{"compound": "Zn16PbSi16Sb31", "space_group": "No. 5", "method": "HSEsol", "computed E_gap [eV]": 0.00}
{"compound": "CuZn3InS5", "space_group": "P1", "method": "DFT-r2SCAN", "computed E_gap [eV]": 1.31}
{"compound": "Cd7ZnIn16Br32", "space_group": "C2/m", "method": "HSEsol", "computed E_gap [eV]": 2.51}
{"compound": "Al48Ge11SiO96", "space_group": "No. 12", "method": "DFT-HSE06", "computed E_gap [eV]": 5.96}
{"compound": "Tl2CdGeSe4", "space_group": "I-42m", "method": "DFT-HSE06", "computed E_gap [eV]": 1.12, "expt.": "band gap = 1.52 eV (polycrystal, 300 K, optical absorption)"}
{"compound": "Sr3HfO5", "space_group": "No. 140", "method": "r2SCANh", "computed E_gap [eV]": 3.93}
{"compound": "Ag2S3", "space_group": "No. 43", "method": "G0W0 with spin-orbit coupling", "computed E_gap [eV]": 2.03}
{"compound": "RbSn3As3", "space_group": "No. 62", "method": "HSEsol", "computed E_gap [eV]": 1.09}